DFT results

PBEsol run on ordered Sn₀.₂₅Ge₀.₇₅ (space group #187) finished: V/N = 26 Å3/atom
MACE-MPA-0 (machine-learned potential) run on TiSiO4 (space group I41md), +0.75% biaxial strain in the (100) plane finished: V/N = 9 Å3/atom
PET-OMat-S+D3(BJ) (machine-learned potential) run on zinc-blende CdS (space group F-43m) finished: V/N = 25 Å3/atom; vs measured: volume = 24.81 Å³/atom (diffraction)
r2SCAN+rVV10 run on tetragonal FeTe (remark: doubtful: the cells may be in different spin or electronic states, so their differences needn't come from the stated change) finished: V/N = 22 Å3/atom; vs measured: FeTe (P63/mmc): volume = 17.67 Å³/atom (diffraction)
PBEsol run on Mg₂Sn₂STe₃ (space group #47), (001) in-plane biaxial strain of +4.5% finished: V/N = 28 Å3/atom
PET-MAD-S 1.6 (machine-learned potential) run on intermetallic Ag₂InSn (space group #65) finished: V/N = 21 Å3/atom
Stillinger-Weber (force field) run on CdHgSe2 (space group R3m) finished: V/N = 28 Å3/atom
LDA run on hafnium selenide HfSe₂ (space group #225) finished: V/N = 22 Å3/atom
MACE-MPA-0 (machine-learned potential) run on Pb5S4Se (space group R-3m), -0.8% uniaxial strain along [1-100] finished: V/N = 28 Å3/atom
PBE run on intermetallic Fe₂PtPd (space group #47) finished: V/N = 14 Å3/atom
rigid-ion Morse (force field) run on cubic SrZrO3 (space group Pm-3m), at 6 GPa finished: V/N = 14 Å3/atom; vs measured: SrZrO3 (Pnma) at ambient pressure: volume = 13.79 Å³/atom (diffraction)
PBE run on Sr₂OF₂ (space group #65) finished: V/N = 18 Å3/atom